First-principles data

We ran PBEsol on Pb2SeS in R-3m (2 + 2 superlattice) and found that its mean atomic volume is 26.9 A^3/atom.

We ran HSE06 on S₃TaTe in Ama2, #40 and found that its mean atomic volume is 27.1 A^3/atom.

We ran MACE-MPA-0 (machine-learned potential) on Ni₃Pd₃Sn₂ in P2₁/m, #11 (2/2 superlattice) and found that its mean atomic volume is 14.8 A^3/atom.

We ran LDA on BiInTe₂ in R3̄m, #166 and found that its mean atomic volume is 30.9 A^3/atom.

We ran PBEsol on scandium monobismuthide in P6₃/mmc, #194 and found that its mean atomic volume is 26.5 A^3/atom.

When OsRuAl4 in P21/c (2 + 2 superlattice) is calculated with PBEsol, the mean atomic volume is 13.9 A^3/atom.

When BCSi₂Zr₆ in Amm2, #38 (2/2 superlattice) is calculated with PBEsol, the mean atomic volume is 17.2 A^3/atom.

When ordered Sc₃Si₀.₅Ge₀.₅S₂ in Pmmm, #47 (1/1 superlattice) is calculated with PBEsol, the mean atomic volume is 18.0 A^3/atom.

We ran PET-OMAD-S (machine-learned potential) on PdRu in P3̄m1, #164 (2/2 superlattice) and found that its mean atomic volume is 13.9 A^3/atom.

We ran PET-OMat-S (machine-learned potential) on CMgZn in P4/mmm, #123 (4/4 superlattice) and found that its mean atomic volume is 12.6 A^3/atom.

We ran r2SCAN on AgAu in Pbcm, #57 (2/2 superlattice) and found that its mean atomic volume is 17.5 A^3/atom.

We ran PBEsol on MoRuSi in P6̄m2, #187 and found that its mean atomic volume is 13.7 A^3/atom.

When Ga4P2AsSb in I-4 is calculated with SevenNet-0 (machine-learned potential), the mean atomic volume is 23.3 A^3/atom.

When hexagonal hafnium diboride is calculated with PBEsol, the mean atomic volume is 9.7 A^3/atom. Measurements on it find a volume of 9.90 Å³/atom (diffraction).

We ran SevenNet-0 (machine-learned potential) on nickel disilicide in Fm3̄m, #225 and found that its mean atomic volume is 13.4 A^3/atom. In the lab, it shows a volume of 13.17 Å³/atom (diffraction).

When TaTi in P6̄m2, #187 (1/1 superlattice) is calculated with r2SCAN, the mean atomic volume is 17.9 A^3/atom.